In the lab, unstrained LiTaO3 (R3c) shows a volume of 10.56 Å³/atom (diffraction).
Task: estimate the PET-MAD-S 1.6 (machine-learned potential) result for ferroelectric LiTaO3 (space group R3c) (+2% uniaxial strain along [11-20]).
Answer: volume 11 Å³ per atom

Task: estimate the PBE result for Sn3GeSi2N8 (space group Pm).
Answer: volume 14 Å³ per atom